La2CuZrO6 in #11 by r2SCAN+U => mean atomic volume 13 Å³/atom
CuC32N8Cl16 in #12 by r2SCAN+rVV10 => mean atomic volume 15 Å³/atom [measured: volume = 14.98 Å³/atom (295 K, diffraction)]